Simulation summary

PBEsol run on NaMgCd3P3 in P21/m, monoclinic finished: calculated lowest direct bandgap = 0.31 eV
HSE06 run on AlB3O6 in C2, monoclinic finished: calculated lowest direct bandgap = 7.96 eV, theoretical density = 2.43 g/cm³, energy relative to competing phases = 43 meV per atom
HSE06+D3 run on (PCl3)(BrCl) in P1, triclinic finished: calculated lowest direct bandgap = 3.73 eV, theoretical density = 2.20 g/cm³
r²SCAN+U run on Pb2TaMoO6 in C2/m, monoclinic finished: calculated lowest direct bandgap = 1.61 eV
HSEsol run on TlI-type AgCl in Cmcm finished: calculated lowest direct bandgap = 3.53 eV, theoretical density = 6.03 g/cm³, energy relative to competing phases = 41 meV per atom; vs expt.: AgCl (cerargyrite, Fm-3m): density 5.6 g/cm³; AgCl (phase not stated): smallest direct gap 5.46 eV (4.2 K, exciton peak plus binding energy, optical absorption)
HSE06 run on NaTl3Se4 in P4/nbm, tetragonal finished: calculated lowest direct bandgap = 1.48 eV
HSE06 run on K2RuSbO6 in R-3, rhombohedral finished: calculated lowest direct bandgap = 2.18 eV, theoretical density = 4.40 g/cm³
r²SCAN+U run on Bi3InO6 in R3 finished: calculated lowest direct bandgap = 2.61 eV
HSE06 run on BaTeCl6 in P63/m, hexagonal finished: calculated lowest direct bandgap = 3.55 eV
HSE06 run on Ba2SrCl6 in Immm, orthorhombic finished: calculated lowest direct bandgap = 6.78 eV
HSE06 run on AuSBr in P21/c, monoclinic finished: calculated lowest direct bandgap = 1.64 eV
HSE06 run on RbZn4As3 in P4/mmm, tetragonal finished: calculated lowest direct bandgap = 0.69 eV; vs expt.: band gap 0.58 eV (polycrystal, Arrhenius fit of intrinsic resistivity above 595 K)
PBE run on Ba2BeP2 in Ibam, orthorhombic finished: calculated lowest direct bandgap = 0.65 eV
r²SCAN run on Ag2IrO2(AsO4) in C2/m, monoclinic finished: calculated lowest direct bandgap = 0.52 eV
HSE06 run on CmBO3 in P-1, triclinic finished: calculated lowest direct bandgap = 5.70 eV
PBE run on cubic Na3SbSe4 finished: calculated lowest direct bandgap = 0.98 eV